Computed values

When Ba1 Fe1 O1 S1 in P2₁/m, #11 is calculated with r²SCAN, the formation enthalpy is -1.89 eV atom⁻¹.
When Ag1 Au1 Ca2 in P4/mmm, #123 is calculated with r²SCAN, the lattice parameter a is 5.134 angstrom, the unit cell dimension c is 3.670 angstrom, the density ρ is 6.609 g/cc and the avg. NN distance rNN is 3.155 angstrom.
When SnS2 in P21 is calculated with HSE, the formation enthalpy is -0.30 eV atom⁻¹. When SnS2 (berndtite, P-3m1) is measured, the formation enthalpy is -149.8 kJ/mol (298 K).
We ran GGA-PBEsol on C3 Hf1 Ta1 V1 in P3̄m1, #164 and found that its average volume per atom is 10.6 Å^3/atom.
When Ba1 N2 O4 Sr1 Ta2 in I4mm, #107 is calculated with RPA@r²SCAN, the formation enthalpy is -2.57 eV atom⁻¹.
We ran HSE on Mg1 O3 Zn2 in P3m1, #156 (P = 15 GPa) and found that its calculated smallest valence-to-conduction band gap at the same k-point is 3.211 eV. As measured, Mg1 O3 Zn2 (alloy, P63mc) has a band gap of 3.99 eV (film, optical transmission).
When C1 Ti4 in I4₁/amd, #141 is calculated with GGA-PBEsol, the bulk modulus B is 155 GPa.
We ran GFN1-xTB (tight binding) on Al6 As5 P1 in P3m1, #156 and found that its average volume per atom is 21.6 Å^3/atom.